Computed values

tricopper germanide (space group Pm-3m, #221) | r²SCAN | volume 12.5 Å³/atom
TaRuNi4 (space group F-43m, #216) | SevenNet-0 (machine-learned potential) | volume 12.3 Å³/atom
manganese tetraboride (space group Pnnm, #58), +1.5% axial strain in the [100] direction | r²SCAN | volume 7.3 Å³/atom [measured: unstrained MnB4 (C2/m): volume = 7.33 Å³/atom (diffraction)]
MgSc2HfO6 (space group P-6m2, #187) | SevenNet-l3i5 (machine-learned potential) | volume 12.3 Å³/atom
Cu3Mo13 (space group Amm2, #38) | PET-OMAD-S (machine-learned potential) | volume 14.7 Å³/atom
Ba4RhAu (space group C2/m, #12) | MACE-MPA-0 (machine-learned potential) | volume 48.2 Å³/atom
TaCrIr6 (space group P4/mmm) | r²SCAN | volume 14.4 Å³/atom
calcium fluoride hydride (space group Pmmn, #59) | r²SCAN | volume 13.4 Å³/atom
Pt6Ga8Si (space group R-3) | GGA-PBEsol | volume 16.1 Å³/atom
Sr3NiSb2O9 (space group P-3m1, #164) | HSE | volume 12.7 Å³/atom
germanium(IV) sulfide (space group I-42d, #122), -3% axial strain in the [001] direction | GGA-PBEsol | volume 23.6 Å³/atom [measured: unstrained GeS2 (I-42d): volume = 22.88 Å³/atom (diffraction)]
ZrSnSe4 (space group P2/m, #10) | rev-vdW-DF2 | volume 25.9 Å³/atom
Zn3InBiSe6 (space group R3, #146) | HSE | volume 27.4 Å³/atom
indium orthoniobate (space group P2/c, #13), -1.6% axial strain in the [100] direction | MACE-MPA-0 (machine-learned potential) | volume 12.6 Å³/atom [measured: unstrained InNbO4 (P2/c): volume = 11.96 Å³/atom (diffraction)]
Ca4Ti3O10 (space group I4/mmm, #139) | N12 | volume 11.6 Å³/atom
Ta3MoN2 (space group P3m1, #156) | HISS+SOC | volume 12.9 Å³/atom
Hf3TaSe8 (space group R-3m, #166) | rev-vdW-DF2 | volume 24.6 Å³/atom
CuSn3O4 (space group P4mm, #99), -1% equibiaxial strain in (001) | rev-vdW-DF2 | volume 16.5 Å³/atom
ordered Sn0.1Ge0.3Si0.6 (space group I-4m2, #119) | MS1 | volume 22.2 Å³/atom
PbCd3S4 (space group Pm, #6) | GGA-PBEsol | volume 26.6 Å³/atom
W3MoSi8 (space group Cmmm), +1.2% biaxial strain in the (010) plane | PET-MAD-S 1.6 (machine-learned potential) | volume 13.6 Å³/atom
calcium tungsten oxide (space group I4_1/a, #88) | SCAN | volume 12.9 Å³/atom [measured: volume = 13.03 Å³/atom (diffraction)]
NpTe2 (space group P4/nmm) | GGA-PBEsol | volume 27.3 Å³/atom
TaO2 (space group Fm-3m) | SevenNet-0 (machine-learned potential) | volume 10.5 Å³/atom [measured: TaO2 (I41/a): volume = 11.31 Å³/atom (diffraction)]
caesium silver bismuth chloride double perovskite | SevenNet-0 (machine-learned potential) | volume 32.9 Å³/atom [measured: volume = 31.43 Å³/atom (293 K, diffraction)]
WRu4NiAl2 (space group R-3m), -2.4% biaxial strain in the (10-10) plane | r²SCAN | volume 13.1 Å³/atom
SiCl3At (space group Pmn2_1, #31) | PET-MAD-S 1.6+D3(BJ) (machine-learned potential) | volume 32.6 Å³/atom
SrBi2TiO6 (space group R3), at 3 GPa | HSE | volume 14.4 Å³/atom
SrMgLa2O5 (space group Immm, #71) | MACE-MPA-0 (machine-learned potential) | volume 15.4 Å³/atom
Rb4BeAsP (space group P1, #1) | HSE | volume 37.6 Å³/atom
Sc3AsSeS (space group Imm2, #44) | MS-B86bl | volume 19.9 Å³/atom
VMo2TaSe8 (space group P3m1, #156), +0.75% axial strain in the [11-20] direction | r²SCAN+rVV10 | volume 21.2 Å³/atom